We ran r²SCAN on Li<sub>3</sub>AgCl<sub>4</sub> (lithium silver chloride) (Cmmm, no. 65) and found that its formation enthalpy is -1.7 eV per atom.

We ran PBE on YZrRe<sub>4</sub> intermetallic (P-3m1, no. 164) and found that its magnetic moment is 0.0 Bohr magnetons per atom.

We ran rev-vdW-DF2 on stibioclaudetite (SbAsO3) (P21/c) and found that its crystal density is 5.02 g/cm3 and its energy relative to the most stable decomposition products is -17 meV atom⁻¹.

When LiGdO<sub>2</sub> (lithium gadolinium oxide) (Pnma, no. 62) is calculated with r²SCAN, the formation enthalpy is -3.1 eV per atom.

When EuNiSb (P63/mmc) is calculated with r²SCAN, the max. atomic moment is 6.76 Bohr magnetons, the μ_0M_s is 1.08 T, the absolute value of the spin polarization at E<sub>F</sub> is 79 % and the energy of the lowest non-ferromagnetic order relative to the ferromagnetic state is 5 meV per magnetic atom.

We ran learned potential, on a structure that it relaxed and DFT didn't on the (001) surface of Tm<sub>2</sub>MgNi<sub>4</sub>In intermetallic (Pmm2, no. 25) and found that its E<sub>ads</sub>(H) from an ML potential on its own relaxed geometry without DFT relaxation is -0.67 eV, its E<sub>ads</sub>(N) from an ML potential on its own relaxed geometry without DFT relaxation is -1.43 eV and its MLIP-predicted adsorption energy difference (H minus N) at the MLIP-optimized geometry without DFT reoptimization is 0.76 eV.

We ran r²SCAN on AcNpO<sub>4</sub> (actinium neptunium oxide) (C2/m, no. 12) and found that its formation enthalpy is -3.5 eV per atom.

We ran r²SCAN+rVV10 on CsTl<sub>2</sub>F<sub>3</sub> (cesium thallium fluoride) (P2<sub>1</sub>/m, no. 11) and found that its atomic volume is 24 Å³ per atom.

We ran HSE06+D3 on TaSBr (P-3m1, no. 164) and found that its magnetic moment is 0.0 Bohr magnetons per atom.

We ran r²SCAN on the (101) surface of Na2SnO3 (C2/c) and found that its surface energy is 0.8 J m-2.

When the (110) surface of LaIr2B2C (I4/mmm) is calculated with r²SCAN, the surface energy is 1.7 J m-2.

When the (001) surface of KNi<sub>2</sub>P<sub>2</sub> (potassium nickel phosphide) (I4/mmm, no. 139) (without spin polarization) is calculated with PBE, the surface energy is 0.3 J m-2.

When NpAu<sub>2</sub>Si<sub>2</sub> (neptunium gold silicide) (I4/mmm, no. 139) is calculated with r²SCAN, the magnetic moment is 0.0 Bohr magnetons per atom.

We ran PBE on La<sub>2</sub>Pt<sub>2</sub>Cd intermetallic (P4/mbm, no. 127) and found that its magnetic moment is 0.0 Bohr magnetons per atom.

We ran HSE06 on KBa<sub>2</sub>AlTe<sub>4</sub> (potassium barium aluminum telluride) (I-42m, no. 121) and found that its theoretical direct band gap is 2.42 eV.

When Ni<sub>2</sub>TaAl intermetallic (Fm-3m, no. 225) is calculated with r²SCAN, the formation enthalpy is -0.5 eV per atom.

We ran PBE on BaRh<sub>2</sub>Ge<sub>2</sub> (barium rhodium germanide) (I4/mmm, no. 139) and found that its crystal density is 7.51 g/cm3, its energy relative to the most stable decomposition products is -160 meV atom⁻¹, its cohesive energy (E<sub>coh</sub>) is 4.91 eV per atom and its DOS(E<sub>F</sub>) is 0.25 per eV per atom.

As measured, NaTa3N5 (Cmcm) has a volume of 11.69 Å³/atom (diffraction). We ran PBE on NaTa<sub>3</sub>N<sub>5</sub> (sodium tantalum nitride) (Cmcm, no. 63) and found that its atomic volume is 12 Å³ per atom.

When Ho<sub>2</sub>NiCuSb<sub>2</sub> (holmium nickel copper antimonide) (P-4m2, no. 115) is calculated with PBEsol, the atomic volume is 21 Å³ per atom.

When GaP with 3×10¹⁶ cm⁻³ Cd at +0.32% strain is calculated with VASP (PBEsol), the E<sub>bind</sub> is 61.6 meV, the root mean square (RMS) radius is 1.98 nm and the temperature at which carriers freeze out is 160 K.

When YScO<sub>2</sub>Te (I4mm, no. 107) is calculated with HSE06, the formation enthalpy is -3.0 eV per atom.

We ran r²SCAN on CsLiH2 (Cmce) and found that its K<sub>0</sub> is 15 GPa, its rigidity modulus is 8 GPa and its Young's modulus (Y) is 20 GPa.

When Ru: the Ru(0001) surface with 3 C and 1 O added, structure da8cc5 is calculated with r²SCAN, the E − E<sub>initial</sub> is -0.65 eV.

When the (111) surface of Ag (Fm-3m) is measured, the work function is 4.46 eV ((111) face). We ran r²SCAN+rVV10 on the Ag (111) surface and found that its workfunction is 4.5 eV.